{"compound": "silicon(IV) oxide", "space_group": "R32, #155", "system": "Ga substituting for Si, substituted fraction x = 1/9", "method": "DFT (PBE)", "lattice constant c [Å]": 7.923, "mean distance from the doped site to its 4 nearest neighbours [Å]": 1.842, "change in volume per atom [%]": 3.545}
{"compound": "Sn4PbTe5", "space_group": "I4/mmm, #139", "system": "(110) surface plane, 6.4 Å thick", "method": "HSE06 hybrid DFT", "calculated band gap [eV]": 1.1}
{"compound": "Al2Sc3N5", "space_group": "Immm, #71", "method": "DFT (PBEsol)", "lattice constant a [Å]": 3.042, "lattice constant b [Å]": 4.377, "lattice constant c [Å]": 15.20, "density [g/cm³]": 4.246, "mean distance to the nearest neighbour [Å]": 2.119, "shortest distance between two atoms [Å]": 2.081}
{"compound": "NaH", "space_group": "I4/mmm", "system": "Sr substituting for Na, under +1% of biaxial strain in the (001) plane, 1 in 16", "method": "DFT (PBE)", "lattice constant a [Å]": 3.455, "lattice constant c [Å]": 4.917, "mean distance from the doped site to its 6 nearest neighbours [Å]": 2.480, "change in volume per atom [%]": 2.686}
{"compound": "TaNbO5", "space_group": "Pmc21", "system": "neutral O vacancy (next to 1 Nb and 1 Ta), 28-atom cell", "method": "r2SCAN0", "calculated widest gap near the Fermi level [eV]": 2.485, "calculated gap between filled and empty levels [eV]": 1.705}
{"compound": "PbGe7", "space_group": "P3m1, #156", "system": "In substituting for Ge (site 1 of 7), substituted fraction x = 1/28", "method": "DFT (PBE)", "density of states within about 0.4 eV of the Fermi level [states/eV per atom]": 0.144}
{"compound": "GeSSe", "space_group": "P3m1, #156", "method": "PBE+D3(BJ)", "lowest optical phonon at the zone centre (negative if imaginary) [cm⁻¹]": 151.2}
{"compound": "Sn2In2Au", "space_group": "Aea2, #41", "system": "Zn substituting for Au, x_Zn = 25%", "method": "revTPSS", "density of states within about 0.4 eV of the Fermi level [states/eV per atom]": 0.421}
{"compound": "rock-salt magnesium monoxide", "system": "(110) surface plane, 12.0 Å thick", "method": "PBE0@PBE", "ionization potential [eV]": 6.4, "expt.": "MgO (Fm-3m): ionisation energy 9.1 eV (UPS)"}
{"compound": "dibarium nitride", "space_group": "R-3m, #166", "method": "DFT (PBEsol)", "lattice constant a [Å]": 3.920, "lattice constant c [Å]": 22.45, "expt.": "a = 4.029, c = 22.425 Å (293 K, diffraction)"}
{"compound": "CuNiCoRu", "space_group": "I-4m2, #119", "system": "(100) surface plane, 7.1 Å thick", "method": "DFT-LDA", "work function [eV]": 5.3}
{"compound": "hafnium(III) nitride", "space_group": "P6_3/mmc, #194", "system": "neutral Hf vacancy defect, biaxially strained by -3% in the (0001) plane, cell of 36 atoms", "method": "r2SCAN meta-GGA", "density of states within about 0.4 eV of the Fermi level [states/eV per atom]": 0.251}
{"compound": "Mo2S3Se", "space_group": "P3m1, #156", "system": "Sb substituting for Se, substituted fraction x = 1/4", "method": "HSE06 hybrid DFT", "remark": "doubtful", "net spin moment of the cell [μB]": 0.500, "largest spin moment on one atom [μB]": 0.101}
{"compound": "NiPd", "space_group": "Pmmn, #59", "method": "EAM (force field)", "lowest optical phonon at the zone centre (negative if imaginary) [cm⁻¹]": 106.8}
{"compound": "Bi4Sb4S6Te5Se", "space_group": "Pm, #6", "method": "PBE+D3", "electron effective mass [m_e]": 0.18}
{"compound": "hexagonal ReB2", "space_group": "P63/mmc", "system": "(10-10) surface, 7.5 Å film", "method": "DFT (PBE)", "density of states within about 0.2 eV of the Fermi level [states/eV per atom]": 0.301}
{"compound": "BeTi3", "space_group": "Immm, #71", "method": "DFT (PBE)", "density of states within about 0.4 eV of the Fermi level [states/eV per atom]": 1.099, "highest zone-centre vibration of the computed cell [cm⁻¹]": 500.2, "Drude plasma energy (mean over directions) [eV]": 2.644, "resistivity times mean free path, ρλ (mean over directions) [10⁻¹⁶ Ω m²]": 14.93}
{"compound": "TaTiSi4", "space_group": "Amm2, #38", "system": "neutral Ti vacancy defect, cell size N_atoms = 30", "method": "r2SCAN+rVV10", "density of states within about 0.4 eV of the Fermi level [states/eV per atom]": 0.308}
{"compound": "beta-carborundum", "method": "B3PW91", "calculated band gap [eV]": 2.8, "expt.": "band gap 2.3 eV (β, sphalerite, 298 K)"}
{"compound": "L1₂-ordered Pt3Ag", "system": "(111) surface plane, 4.5 Å thick", "method": "WC", "density of states within about 0.2 eV of the Fermi level [states/eV per atom]": 1.269}
{"compound": "CaF2", "space_group": "Fm-3m", "system": "(111) surface, 9.6 Å film", "method": "DFT-LDA", "remark": "doubtful: it includes the strain energy of another functional's geometry", "surface energy [J/m2]": 0.6, "expt.": "surface energy 0.45 J/m² ((111) face, 298 K)"}
{"compound": "yttrium sesquioxide", "space_group": "R-3c, #167", "system": "(0001) surface plane, 10.0 Å thick", "method": "DFT-LDA", "remark": "doubtful: it includes the strain energy of another functional's geometry", "surface energy [J/m2]": 1.7, "expt.": "Y2O3 (cubic, Ia-3): mean surface energy 1.66 J/m² (surface enthalpy)"}
{"compound": "Ni3Pt2Co", "space_group": "C2/m, #12", "method": "PET-OMat-S (machine-learned potential)", "volume [Å³/atom]": 13}
{"compound": "AlInScYO6", "space_group": "R3, #146", "method": "DFT (PBE)", "electron effective mass [m_e]": 0.46}
{"compound": "Sr2Li2CTe", "space_group": "Pmn2_1, #31", "system": "(100) surface plane, 6.2 Å thick", "method": "DFT (PBEsol)", "mean distance to the nearest neighbour [Å]": 2.429, "distance between the film's outermost nuclei [Å]": 6.337, "shortest distance between two atoms [Å]": 1.295}
{"compound": "aluminium trifluoride", "space_group": "Cmcm, #63", "system": "neutral Al vacancy defect (site 2 of 2), cell size N_atoms = 24", "method": "DFT (PBEsol)", "net spin moment of the cell [μB]": 3, "largest spin moment on one atom [μB]": 0.380}
{"compound": "PdPtSi2", "space_group": "Pmn2_1, #31", "system": "Zn substituting for Si (site 1 of 2), substituted fraction x = 1/16", "method": "DFT-LDA", "lattice constant a [Å]": 3.508, "lattice constant b [Å]": 5.539, "lattice constant c [Å]": 5.983, "mean distance from the doped site to its 8 nearest neighbours [Å]": 2.618, "change in volume per atom [%]": -0.173}
{"compound": "CoMnSrAs2", "space_group": "I-4m2, #119", "method": "DFT (PBEsol)", "lattice constant a [Å]": 3.903, "lattice constant c [Å]": 11.70}
{"compound": "In3PAsSb", "space_group": "Imm2, #44", "system": "(100) surface plane, 4.4 Å thick", "method": "r2SCAN meta-GGA", "ionization potential [eV]": 5.0}
{"compound": "Mo3WSe2Te6", "space_group": "P3m1, #156", "system": "Sb substituting for W, substituted fraction x = 1/4", "method": "DFT-LDA", "remark": "doubtful: it includes the strain energy of another functional's geometry", "substitution energy [eV]": 3.1}
{"compound": "PdIn", "space_group": "Pm-3m", "system": "(110) surface, 13.8 Å film", "method": "BLYP", "remark": "doubtful: it includes the strain energy of another functional's geometry", "surface energy [J/m2]": 0.2}
{"compound": "CuAl2", "space_group": "P-3m1, #164", "system": "(10-10) surface plane, 12.3 Å thick", "method": "DFT (PBE)", "density of states within about 0.2 eV of the Fermi level [states/eV per atom]": 0.348}